Calculated properties

According to PET-MAD-S 1.6 (machine-learned potential), MgHg5S3Se3 (P3m1) has an elastic stiffness constant C44 of 12.28 GPa, a Poisson's ratio ν_H in the Hill approximation of 0.373, a speed of sound (longitudinal, polycrystalline) of 3.164 km/s, a transverse acoustic velocity v_T in polycrystalline form of 1.425 km/s and a θ_D from elastic constants of 158.9 K.

At the PET-OMAD-S (machine-learned potential) level, InAlS3 (R-3) shows an elastic stiffness constant C44 of 28.28 GPa, a Poisson's ratio ν_H in the Hill approximation of 0.320, a speed of sound (longitudinal, polycrystalline) of 5.772 km/s, a transverse acoustic velocity v_T in polycrystalline form of 2.972 km/s and a θ_D from elastic constants of 368.6 K.

According to PET-OMat-S (machine-learned potential), rhombohedral ZrSn3Se8 (R-3m, rhombohedral) has an elastic stiffness constant C44 of 18.35 GPa.

According to PET-MAD-S 1.6 (machine-learned potential), trigonal MgZn2S2Se (P3m1, trigonal) has an elastic stiffness constant C44 of 22.38 GPa.

At the GGA-PBEsol level, trigonal ordered Ga0.5In0.5Sb (P3m1, trigonal) shows an elastic stiffness constant C44 of 19.60 GPa, a Poisson's ratio ν_H in the Hill approximation of 0.278, a hardness (Vickers, empirical estimate) of 3.610 GPa, a speed of sound (longitudinal, polycrystalline) of 3.716 km/s, a transverse acoustic velocity v_T in polycrystalline form of 2.061 km/s and a θ_D from elastic constants of 216.2 K.

According to MACE-MPA-0+D3(BJ) (machine-learned potential), Ga3BP4 (R3m) has an elastic stiffness constant C44 of 39.08 GPa, a Poisson's ratio ν_H in the Hill approximation of 0.306, a hardness (Vickers, empirical estimate) of 6.417 GPa, a speed of sound (longitudinal, polycrystalline) of 6.175 km/s, a transverse acoustic velocity v_T in polycrystalline form of 3.267 km/s and a θ_D from elastic constants of 415.4 K.

According to PET-OMat-S (machine-learned potential), tetragonal TaSnS8 (P422, tetragonal) has an elastic stiffness constant C44 of 15.70 GPa.

According to PET-OMat-S (machine-learned potential), rhombohedral Mg2AsI (R3m, rhombohedral) has an elastic stiffness constant C44 of 3.81 GPa, a Poisson's ratio ν_H in the Hill approximation of 0.311, a speed of sound (longitudinal, polycrystalline) of 3.017 km/s, a transverse acoustic velocity v_T in polycrystalline form of 1.579 km/s and a θ_D from elastic constants of 163.9 K.

According to PET-OMAD-S (machine-learned potential), trigonal ordered Sn0.375Si0.625 (P3m1, trigonal) has an elastic stiffness constant C44 of 24.89 GPa, a Poisson's ratio ν_H in the Hill approximation of 0.307, a hardness (Vickers, empirical estimate) of 4.206 GPa, a speed of sound (longitudinal, polycrystalline) of 4.904 km/s, a transverse acoustic velocity v_T in polycrystalline form of 2.588 km/s and a θ_D from elastic constants of 295.5 K.

According to PET-OMat-S (machine-learned potential), Ta4CrC5 (R-3m) has an elastic stiffness constant C44 of 202.8 GPa, a Poisson's ratio ν_H in the Hill approximation of 0.242, a speed of sound (longitudinal, polycrystalline) of 6.283 km/s, a transverse acoustic velocity v_T in polycrystalline form of 3.666 km/s and a θ_D from elastic constants of 548.3 K.

According to MACE-MPA-0 (machine-learned potential), Ir2Cu3Al3 (P-6m2) has an elastic stiffness constant C44 of 28.67 GPa.

At the r²SCAN level, rock-salt YS (Fm-3m) shows an elastic stiffness constant C44 of 27.45 GPa, a Poisson's ratio ν_H in the Hill approximation of 0.287, a speed of sound (longitudinal, polycrystalline) of 5.911 km/s, a transverse acoustic velocity v_T in polycrystalline form of 3.229 km/s and a θ_D from elastic constants of 388.0 K. In experiments on YS (Fm-3m), the C44 is 30 GPa, the Poisson's ratio is 0.284 (single crystal, isotropic average of ultrasonic single-crystal elastic constants), the longitudinal speed of sound is 5.79 km/s (from the elastic constants, on a single crystal), the transverse speed of sound is 3.18 km/s (from the elastic constants, on a single crystal) and the Debye temperature is 387 K (NaCl structure, from elastic constants).

According to GFN1-xTB (tight binding), BP (R-3m) has an elastic stiffness constant C44 of 114.2 GPa, a Poisson's ratio ν_H in the Hill approximation of 0.195, a hardness (Vickers, empirical estimate) of 18.91 GPa, a speed of sound (longitudinal, polycrystalline) of 10.73 km/s, a transverse acoustic velocity v_T in polycrystalline form of 6.610 km/s and a θ_D from elastic constants of 945.6 K. As measured, BP (F-43m) has a Poisson's ratio of 0.19. As measured, BP (sphalerite, F-43m) has a microindentation hardness of 37 GPa (low-temperature form). As measured, BP (zincblende, F-43m) has a Debye temperature of 1025 K.

According to MACE-MPA-0 (machine-learned potential), rhombohedral CoNi2Cu (R3m, rhombohedral) has an elastic stiffness constant C44 of 69.89 GPa, a Poisson's ratio ν_H in the Hill approximation of 0.303, a speed of sound (longitudinal, polycrystalline) of 5.814 km/s, a transverse acoustic velocity v_T in polycrystalline form of 3.091 km/s and a θ_D from elastic constants of 460.2 K.

According to PET-OMAD-S (machine-learned potential), tetragonal ordered Cu3Ta0.5Nb0.5Se4 (P-42m, tetragonal) has an elastic stiffness constant C44 of 17.97 GPa.

According to PET-OMat-S+D3(BJ) (machine-learned potential), hexagonal ordered GaTe0.5Se0.5 (P-6m2, hexagonal) has an elastic stiffness constant C44 of 9.50 GPa.